Q: What does a hybrid's calculation of manganese's light (HSE06 ΔSCF on r²SCAN+U's structure, scaled to measurement) give for TlMgCl3 (space group Pnma)?
A: The energy of Mn²⁺'s emission is 1.78 eV.

Q: What does a hybrid's calculation of manganese's light (HSE06 ΔSCF on r²SCAN+U's structure, scaled to measurement) give for BaZn2Cl6 (space group P-31m)?
A: The energy of Mn²⁺'s emission is 1.91 eV.